Q: What does DFT-PBEsol give for monoclinic RuCoAl2 (No. 4) (+3% (100) biaxial strain)?
A: The theoretical E_g is 0.0 eV.

Task: estimate the DFT-r2SCAN result for NaLa2FeO6 (R-3).
Answer: enthalpy of formation -2.7 eV atom⁻¹

Q: What does DFT-PBEsol give for monoclinic ordered Hf0.25Ti0.75O2 (No. 8) (-1.5% (100) biaxial strain)?
A: The theoretical minimum vertical band gap is 2.934 eV.

Task: estimate the PET-OMAD-S (machine-learned potential) result for Mo (P63/mmc).
Answer: atomic volume 16 Å^3/atom
When Mo (Im-3m) is measured, the volume is 15.59 Å³/atom (diffraction).